Calculated properties

Experiment gives CdIn2O4 (Fd-3m) a volume of 13.75 Å³/atom (diffraction). spinel cadmium indium oxide (Fd-3m) was studied in PET-MAD-S 1.6 (machine-learned potential), where its atomic volume equals 13.9 Å³ per atom.
Cu3V2Sb4 (P63/mmc) (-1.5% axial strain in the [1-100] direction) was studied in r2SCAN meta-GGA, where its D(E) averaged from about 0.4 eV below to about 0.4 eV above EF equals 0.428 states/eV per atom, its strain energy per atom equals 2.264 meV atom⁻¹ and its uniaxial tensile stress (negative in compression) equals -2.501 GPa.
Within SevenNet-0 (machine-learned potential), Li2HfWO6 (R3) (+1.2% uniaxial strain along [0001]) is found to have a strain energy per atom of 0.813 meV atom⁻¹ and a uniaxial tensile stress (negative in compression) of 1.965 GPa.
Within DFT (PBEsol), GaAlNP (P3m1) (at 1.5 GPa) is found to have a lowest zone-centre optic mode frequency (negative when imaginary) of 66.14 cm⁻¹.
Within MACE-MPA-0 (machine-learned potential), Mg8S7Se (P3m1) is found to have an atomic volume of 23.7 Å³ per atom.
Within PET-OMat-S (machine-learned potential), Sc2Ti2O7 (C2/m) ((010)-plane biaxial strain: +1.5%, cell clamped out of plane) is found to have a strain energy per atom of 6.128 meV atom⁻¹ and an average in-plane normal stress (+ tensile, − compressive) of 4.710 GPa.
Within DFT (PBEsol), Ba2TaZrO6 (P4/mmm) is found to have a D(E) averaged from about 0.2 eV below to about 0.2 eV above EF of 0.187 states/eV per atom.
Within MACE-MPA-0 (machine-learned potential), Co2NiAg (R3m) (remark: without LO-TO splitting) is found to have a highest Γ-point phonon frequency of 241 cm⁻¹.